Computed values

orthorhombic chromium diphosphide [Pnnm], spin polarization neglected by r2SCAN => calculated band gap 0.0 eV
orthorhombic SnAgCsSe$_3$ [Cmcm], element: Cs by a learned potential, harmonic, on a structure that the potential relaxed and DFT didn't => lowest optical phonon at Γ (negative if imaginary) by a learned potential -65 cm⁻¹, highest phonon at Γ without the LO shift by a learned potential 212 cm⁻¹, lowest phonon among the waves that double the cell (negative if imaginary) by a learned potential -65 cm⁻¹, most imaginary phonon (negative, or 0 if there is none) by a learned potential -65 cm⁻¹, top of the phonon spectrum by a learned potential 220 cm⁻¹
orthorhombic TiPN$_3$ [Amm2] by DD-r²SCANH => excess of the least direct gap over the band gap by DD-r2SCANH 0.00 eV
monoclinic BiRaO$_2$Br [C2/m] by r²SCAN+rVV10 => net moment 0.0 μB/atom
LiZnGa2 [P4/mmm] by LDA => energy of formation -0.2 eV/atom
tetragonal Zn$_4$PTe$_2$I [I$\bar{4}$] by r2SCAN => energy of formation -0.5 eV/atom
ScRh3B2 [P-62m] by r2SCAN (remark: metallic, and in good metals electrons carry most of the heat) => Debye mean of the sound speeds 3.95 km/s, highest sound speed in any direction 6.86 km/s, lowest sound speed in any direction 3.03 km/s, acoustic impedance of a polycrystal 55.4 MRayl, least lattice thermal conductivity at 300 K by Cahill's model 1.17 W/(m K)
tetragonal AlGaCu$_2$S$_4$ [I$\bar{4}$] by r2SCAN => volume 18 Å³/atom
CaPdCd [P-62m], wavelength: 633, thickness: 10 by r²SCAN, from the optical spectrum => plasma energy of the free electrons 4.62 eV
Ba4Pt3Si [P-6m2] by r2SCAN => energy of formation -0.7 eV/atom
NaVTeO6 [P3] by r²SCAN+rVV10 => energy of formation -1.8 eV/atom
hexagonal HgAs$_2$O$_6$ [P6$_3$/mcm] by r²SCAN+rVV10 => calculated least direct gap 1.76 eV
trigonal Ba$_3$Ti$_3$O$_{12}$B$_2$ [P31m] by r²SCAN with independent particles and HSE06's gap, where absorption reaches 1 per μm (remark: by direct transitions alone, 0.45 eV above the indirect gap) => photon energy at which absorption reaches 1 per μm 4.60 eV
hexagonal PbZnBa [P6$_3$/mmc] by r2SCAN => volume 33 Å³/atom; vs observed: volume = 32.34 Å³/atom (diffraction)
Ni2InSbO6 [R3] by r²SCAN+U => density-of-states mass of the electrons 0.29 mₑ, electrons' least distance to the next band, among the states near their edge 2.14 eV, electron mass in the lightest direction 0.30 mₑ, electron mass in the heaviest direction 0.31 mₑ, electrons' distance to the next band at their edge 2.56 eV, density-of-states mass of the holes 13.70 mₑ
tetragonal Na$_2$KBN$_2$ [I4/mmm] by rev-vdW-DF2 => density 2.25 g/cm³, energy above competing phases -34 meV/atom
orthorhombic FeReP [Pnma] by r²SCAN+rVV10 => net moment 0.0 μB/atom
orthorhombic Al$_3$InLa$_4$ [Amm2], wavelength: 633, thickness: 10 by r²SCAN, from the optical spectrum => plasma energy of the free electrons 2.46 eV
tetragonal PbCl$_6$ [P4/mmm] by r²SCAN+rVV10 => calculated least direct gap 1.27 eV
monoclinic KAsH$_2$ [P2$_1$] by G0W0 with spin-orbit coupling => calculated band gap 4.1 eV
BaNbS3 [P63/mmc] by r2SCAN => volume 24 Å³/atom
Ba2YTaO6 [I4/m] by r2SCAN => density 7.05 g/cm³, energy above competing phases -85 meV/atom, cohesive energy 6.80 eV/atom
orthorhombic AlGaSr$_2$Si$_2$ [Pmm2] by r2SCAN => energy of formation -0.5 eV/atom
tetragonal PtLiH$_2$ [P4/mmm] by r2SCAN => volume 9 Å³/atom